| formula | space group | case | theory | remark | V/N [A^3/atom] | lab value |
|---|---|---|---|---|---|---|
| SrCaMgAsP | Cmc21 | - | HISS | - | 25.5 | - |
| La4Cu2O | I4/mmm | - | DFT-r2SCAN | - | 25.6 | - |
| In2GaAsPSb | #1 | - | DFT-r2SCAN | - | 27.5 | - |
| SrPd5 | #191 | - | AM05 | - | 18.1 | volume = 18.66 Å³/atom (diffraction) |
| PdPbF6 | #148 | -1% biaxial strain in the (0001) plane | DFT-r2SCAN | doubtful: two programs disagree under PBEsol | 15.3 | - |
| manganese thiogallate (MnGa2S4) | #82 | -3% biaxial strain in the (001) plane | r²SCAN+rVV10 | - | 20.8 | unstrained MnGa2S4 (C2/c): volume = 20.77 Å³/atom (diffraction) |
| zirconium monogermanide (ZrGe) | #225 | - | DFT-r2SCAN | - | 20.5 | - |
| Sn3SeTe2 | #164 | - | DFT (LDA) | - | 28.4 | - |
| YIn3 | #139 | - | DFT-r2SCAN | - | 25.0 | YIn3 (Pm-3m): volume = 24.33 Å³/atom (diffraction) |
| molybdenum monoboride (MoB) | #141 | - | HSE12 | - | 10.1 | volume = 10.23 Å³/atom (diffraction) |
| BiTiO3 | #167 | - | DFT-r2SCAN | - | 12.1 | - |
| ordered InAs0.4Sb0.6 | #44 | - | DFT-PBEsol | - | 31.9 | - |
| ZrO2 | P42/nmc | - | DFT (LDA) | - | 10.7 | volume = 11.16 Å³/atom (diffraction) |
| InGa2N3 | Imm2 | +2% biaxial strain in the (100) plane | GFN1-xTB (tight binding) | - | 14.5 | - |
| Pd2Ni3Sn2 | R-3m | - | r²SCAN+rVV10 | - | 14.4 | - |
| CuIn2 | #225 | - | DFT-r2SCAN | - | 20.8 | - |